First-principles data

vdW-DF2 gives Pd substituting for Ir (next to 6 Ga and 7 Ir) in Ir2Ga (space group P2/m) (1 in 16) a density of states within about 0.4 eV of the Fermi energy of 0.562 states/eV per atom. DFT-HSE06 predicts that W substituting for Ti in D019 Ti3In (space group P63/mmc) (1 in 18) has a substitutional energy of 0.62 eV. TASK predicts that Ti substituting for Bi in rhombohedral AlBiO3 (space group R3c) (sublattice concentration 1/8) has a total spin magnetic moment of the cell of 1 μ_B and a maximum atom-resolved spin moment of 0.933 μ_B. DFT-r2SCAN predicts that a neutral Pt vacancy defect (5-fold site) in Pt3RuZr2Si4 (space group P-4m2) (periodic cell with 30 atoms) has a density of states within about 0.4 eV of the Fermi energy of 0.309 states/eV per atom. DSH gives CsK3Au2Sb2 (space group Pm) a calculated max. energy gap near E_F of 1.734 eV and a calculated gap between the highest occupied and lowest unoccupied levels of 1.734 eV. DFT-HSE06 gives a neutral C interstitial in V5P3 (space group P63/mcm) (32-atom cell) a density of states within about 0.4 eV of the Fermi energy of 0.579 states/eV per atom. r2SCAN+SOC predicts that Cu5Au (space group P-62m) has a density of states within about 0.2 eV of the Fermi energy of 0.304 states/eV per atom. optPBE-vdW predicts that cadmium chloride (CdCl2) (space group Fdd2) has a harmonic average of the effective mass of holes over crystal directions of 1.264 m0. MACE-MPA-0 (machine-learned potential) predicts that Zn substituting for Tl in ReTl2Cl6 (space group Fm-3m) (sublattice concentration 1/8) (remark: not the ground state; doubtful: the cell's symmetry or starting geometry may have kept it from a lower structure) has a substitutional energy of 2.25 eV. DFT-HSE06 gives Pb5SnS3Se3 (space group P3m1) a calculated max. energy gap near E_F of 0.604 eV and a calculated gap between the highest occupied and lowest unoccupied levels of 0.604 eV. rMS-RPBEl predicts that Hf5Ru4Zn (space group P4/mmm) (remark: doubtful: it includes the strain energy of another functional's geometry) has a formation energy of -0.71 eV atom⁻¹. DFT-PBEsol predicts that CdLiRbS2 (space group C2/m) has a formation energy of -1.06 eV atom⁻¹. DFT-PBEsol gives Al2In2NP3 (space group P3m1) a calculated electronic band gap of 0.00 eV. r2SCAN+D3(BJ) predicts that In2PSb(110) surface (space group I-42d) (slab thickness = 6.6 Å) has an EA of 4.45 eV. DFT-PBEsol gives TiLiSi2O6 pyroxene a magnetic moment of 0.10 μB per atom. PBEsol+DMFT gives Cr2Cu2Ba2Te5S (space group Pm) a largest persistent d-electron local moment in the paramagnet of 3.416 μ_B and a highest instantaneous on-site magnetic moment of the d electrons of 3.609 μ_B. MACE-MPA-0 (machine-learned potential) gives Ba4Mg3Ag (space group P4/mmm) an elastic constant C44 of 14.82 GPa, a ν_H of 0.224, a longitudinal acoustic velocity (polycrystalline average) of 2.950 km/s, a polycrystalline shear wave velocity of 1.759 km/s and a Debye temperature derived from elastic moduli of 170.3 K. PET-OMat-S (machine-learned potential) predicts that Ti4HfC5(100) surface (space group C2/m) (slab thickness = 8.9 Å) has a surface energy of 3.48 J m⁻². DFT-r2SCAN gives a neutral Na vacancy (site 2 of 3) in Na3LuCl6 (space group R3) (30-atom cell) a total spin magnetic moment of the cell of 1 μ_B and a maximum atom-resolved spin moment of 0.164 μ_B. DFT-r2SCAN gives P substituting for O in Mg2Ca6O (space group Fm-3m) (sublattice concentration 1/4) a substitutional energy of 3.32 eV. MS2 gives Ga2TeSe (space group P3m1) a harmonic average of the effective mass of holes over crystal directions of 0.281 m0. HISS+SOC predicts that a freestanding sheet of Mo2Se3Te (space group C2/m) (1L) has a calculated direct gap E_g,dir of 1.742 eV and a harmonic average of the effective mass of holes over crystal directions of 0.480 m0. In the lab, Mo2Se3Te (alloy, P63/mmc) shows an optical gap of 1.42 eV (1 layer, photoluminescence peak). DFT-r2SCAN predicts that Al2TeSe4 (space group I4/m) has a unit-cell edge length a of 7.686 Å and a cell parameter along the c axis of 6.365 Å. DFT-PBEsol predicts that Pt5NiFe (space group Imm2) has a density of states within about 0.4 eV of the Fermi energy of 1.274 states/eV per atom, a spin polarisation near the Fermi level of -14.08 %, a maximum atom-resolved spin moment of 2.962 μ_B and a ΔE_mix vs. Immm FeNi6 and Immm FePt6 of -14.86 meV atom⁻¹.